Calculated properties

Crystal & Symmetry & Case & Functional & Remark & Largest single-site spin moment (m$_{max}$) [μ_B] & experiment \\
\hline
β-MgMoO$_{4}$ & C2/m & Ga$_{Mg}$ (site 2 of 2), 12.5% Ga & HISS & doubtful: differences from other cells or methods may come from unequal k-meshes, smearings or other settings & 0.500 & - \\
rhombohedral BiFeO$_{3}$ & - & - & N12 & - & 3.506 & ordered moment = 3.75 μB (R3c, for Fe) \\
zinc rhenium fluoride ZnReF$_{6}$ & R$\bar{3}$ & (11$\bar{2}$0) face, 5.2 Å film & HISS & - & 1.715 & - \\
CuAsF5 & C2/c & - & rVV10 & not the ground state & 0.730 & - \\
chromium nickel telluride CrNi$_{3}$Te$_{4}$ & P$\bar{4}$3m & - & HSE06 & - & 2.985 & - \\
M′-SmTaO$_{4}$ & - & - & PBEsol & - & 4.948 & - \\
iron niobium oxide FeNb$_{2}$O$_{6}$ & C2/m & (010) face, 3.7 Å film & HSE06 & - & 3.499 & - \\
rubidium sodium manganese hydride Rb$_{2}$NaMnH$_{6}$ & P$\bar{3}$m1 & (11$\bar{2}$0) face, 8.9 Å film & PBEsol & doubtful: two programs disagree under PBEsol & 1.808 & - \\
cesium copper carbide CsCuC$_{2}$ & P4$_{2}$/mmc & neutral V$_{Cu}$, 32-atom cell & HSE06 & doubtful: differences from other cells or methods may come from unequal k-meshes, smearings or other settings & 0.187 & - \\
scandium chromium fluoride Sc$_{2}$CrF$_{8}$ & C2/m & (110) face, 5.1 Å film & r²SCAN+rVV10 & - & 3.261 & - \\
NaFeGe$_{2}$O$_{6}$ & C2/c & - & r²SCAN+rVV10 & not the ground state & 4.048 & ordered moment = 3.857 μB (for Fe, 1.5 K, neutron powder diffraction) \\
americium iodide AmI$_{2}$ & P2$_{1}$/c & (001) face, 11.4 Å film & r²SCAN & - & 6.918 & - \\
sodium gold cobalt oxide Na$_{2}$AuCoO$_{4}$ & Amm2 & (010) face, 5.4 Å film & PBEsol & not the ground state & 1.531 & - \\
nickel molybdenum oxide Ni$_{2}$Mo$_{3}$O$_{8}$ & P6$_{3}$mc & - & SOGGA11 & - & 1.574 & ordered moment = 1.1 μB (hexagonal, polar honeycomb M2Mo3O8 type, single crystal, for Ni, 2 K, single-crystal neutron diffraction) \\
Mo$_{3}$VSeTe$_{7}$ & P3m1 & - & LDA & doubtful: the moment doesn't fit the electron count, so bands are partly filled on this k-mesh & 1.153 & - \\
rubidium chloride RbCl & R3m & S$_{Cl}$ (site 2 of 2), 12.5% S & PBEsol & doubtful: differences from other cells or methods may come from unequal k-meshes, smearings or other settings & 0.818 & - \\
calcium tungsten oxide CaWO$_{4}$ & C2/c & Re$_{W}$, 1 in 4 & PBEsol & doubtful: the result may have an error that comes from the set-up or the analysis & 0.396 & - \\
vanadium molybdenum niobium selenide VMo$_{2}$NbSe$_{8}$ & P$\bar{6}$m2 & P$_{Se}$ (site 4 of 4), 1 in 24 & rVV10 & - & 0.936 & - \\
hafnium zirconium tin selenide HfZrSn$_{2}$Se$_{8}$ & P$\bar{3}$m1 & P$_{Se}$ (site 2 of 4), 1 in 24 & vdW-DF2 & - & 0.097 & - \\
In$_{3}$NP$_{2}$ & P3m1 & neutral V$_{In}$ (next to 1 N), under +0.8% of biaxial strain in the (0001) plane ({111} on the underlying cubic axes), 24-atom cell & PBEsol & doubtful & 0.566 & - \\
stannite CuMn$_{2}$InSe$_{4}$ & - & - & mBEEF & - & 4.369 & - \\
magnesium chromium oxide Mg$_{2}$Cr$_{2}$O$_{7}$ & C2/m & (110) face, 9.9 Å film & PBEsol & - & 1.214 & - \\
ScHfCoZn intermetallic & P4mm & - & PBEsol+SOC & doubtful & 0.351 & - \\
MnAsS$_{4}$ & C2/m & - & HSE06 & - & 3.202 & - \\